According to r2SCAN-L, PdV6Sb (Pm-3, no. 200) has a magnetic moment per atom of 0.34 Bohr magnetons per atom.
At the HSE12s level, tetragonal Fe2B (I4/mcm) (at 8 GPa) shows a magnetic moment per atom of 1.93 Bohr magnetons per atom. Experiment gives Fe2B (I4/mcm) at ambient pressure a saturation moment per atom of 1.27 μB (0 K, absolute saturation).
At the HSE06 level, GaCoSc2 (P4/mmm, no. 123) shows a magnetic moment per atom of 0.26 Bohr magnetons per atom.
According to HSE06, VNi (Pm-3m, no. 221) has a magnetic moment per atom of 1.50 Bohr magnetons per atom.
At the HSE06 level, AgNiPt8 (P2/m, no. 10) shows a magnetic moment per atom of 0.49 Bohr magnetons per atom.
According to GGA-PBEsol, PdFe4V (F-43m, no. 216) (remark: doubtful) has a magnetic moment per atom of 0.96 Bohr magnetons per atom.
According to GGA-PBEsol, inverse Heusler SnRuMn2 (F-43m, no. 216) ((111) in-plane biaxial strain of -1%) (remark: doubtful) has a magnetic moment per atom of 0.50 Bohr magnetons per atom.
According to r²SCAN, CoLuPO (P4/nmm, no. 129) ((001) in-plane biaxial strain of -1.5%) has a magnetic moment per atom of 0.12 Bohr magnetons per atom.
At the GGA-PBEsol level, MoSrF6 (R-3, no. 148) shows a magnetic moment per atom of 0.25 Bohr magnetons per atom.
According to r²SCAN, Co4AlNb (F-43m, no. 216) has a magnetic moment per atom of 0.98 Bohr magnetons per atom.
According to mTASK, SrCoCu2O4 (P4/mmm) has a magnetic moment per atom of 0.42 Bohr magnetons per atom.
At the HSE06 level, CdPt2Fe (P4/mmm, no. 123) shows a magnetic moment per atom of 1.03 Bohr magnetons per atom.
According to LDA, FeMn4 (I4/m) (at 12 GPa) has a magnetic moment per atom of 0.00 Bohr magnetons per atom.
According to BEEF-vdW, HgMn2Y (R3m, no. 160) has a magnetic moment per atom of 1.21 Bohr magnetons per atom.
According to r²SCAN, Cu2Sb-type manganese aluminum germanide (+2% strain along the [001] axis, no transverse cell relaxation) has a magnetic moment per atom of 0.81 Bohr magnetons per atom. Experiment gives MnAlGe (P4/nmm) a net moment of 0.567 μB/atom (extrapolated to 0 K, by magnetisation measurements, on a single crystal).
According to PBEsol+SOC, VZr2C2N (I4/mmm, no. 139) has a magnetic moment per atom of 0.11 Bohr magnetons per atom.
At the r2SCAN+rVV10 level, MnScCsCl6 (P312, no. 149) shows a magnetic moment per atom of 0.56 Bohr magnetons per atom.
At the AM05 level, Pt6VTiSc4 (C2/m, no. 12) shows a magnetic moment per atom of 0.25 Bohr magnetons per atom.
At the GGA-PBEsol level, Ni5Ge (Cmmm, no. 65) shows a magnetic moment per atom of 0.10 Bohr magnetons per atom.
At the r²SCAN level, L12 MnNi3 (Pm-3m) (-2% uniaxial strain along [001]) shows a magnetic moment per atom of 1.39 Bohr magnetons per atom. Experiment gives unstrained MnNi3 (Cu3Au type, Pm-3m) a saturation moment per atom of 1.1 μB (0 K, ordered).
According to r²SCAN, MoCl3 (molybdenum trichloride) (R-3c, no. 167) has a magnetic moment per atom of 0.00 Bohr magnetons per atom.
According to GGA-PBEsol, MoVSSe3 (P3m1, no. 156) has a magnetic moment per atom of 0.14 Bohr magnetons per atom.
According to PBEsol+SOC, Sc2CrN3 (C2/m) has a magnetic moment per atom of 0.00 Bohr magnetons per atom.
At the r²SCAN level, AlFe3V2 (P4/mmm, no. 123) shows a magnetic moment per atom of 0.17 Bohr magnetons per atom.